First-principles data

Calculations on Au3TlNI (P3m1) with PET-OMAD-S (machine-learned potential) (remark: without LO-TO splitting) yield a maximum zone-center phonon frequency (no LO-TO splitting) of 500 1/cm.
With MACE-MPA-0+D3(BJ) (machine-learned potential), we obtain for SrLaZnTaO6 (F-43m) a lowest optical phonon frequency at Γ (imaginary shown as negative) of -235.9 1/cm.
With MS2, we obtain for CuAgBr2 (copper silver bromide) (P-4m2) a mean atomic volume of 26.1 Å3/atom.
With PBEsol, we obtain for GaAlN2 (Cm) a me* of 0.24 m₀.
In the lab, unstrained ScPO4 (I41/amd) shows an optical gap of 7.0 eV (single crystal, excitonic). With HSE06, we obtain for zircon-type ScPO4 (I4_1/amd) (+1.5% uniaxial strain along [110], other dimensions held) a computed E_gap of 6.71 eV.
With r2SCAN+rVV10, we obtain for MoAl5 intermetallic (R-3c) a computed E_gap of 0.00 eV.
With Stillinger-Weber (force field), we obtain for Cd8S4Se3Te (P3m1) an elastic stiffness constant C44 of 30.88 GPa, a ν_VRH of 0.252, a vL (polycrystal) of 4.310 km s⁻¹, an aggregate shear-wave velocity VS of 2.483 km s⁻¹ and an elastic-constant Debye temperature TD of 273.9 K.
With PBE, we obtain for PtIn2 intermetallic (Fm-3m) an E_f of -0.48 eV atom⁻¹.
Calculations on Pb2TiSnO6 (P4/mmm) with r2SCANh yield a computed E_gap of 2.88 eV.
With SevenNet-0 (machine-learned potential), we obtain for SrCaTiO4 (strontium calcium titanium oxide) (I4mm) (-1% biaxial strain in the (001) plane) an elastic strain energy of 2.024 meV per atom and a mean in-plane normal stress in the tension-positive convention of -2.476 GPa.
Calculations on SnTiS4 (tin titanium sulfide) (P-3m1) with PBE+D3(BJ) yield an elastic stiffness constant C33 of 39.37 GPa, an elastic stiffness constant C44 of 11.77 GPa and a ν_VRH of 0.232.
With PBE, we obtain for ordered Mg0.4Zn0.6O (R3m) a mean atomic volume of 12.3 Å3/atom.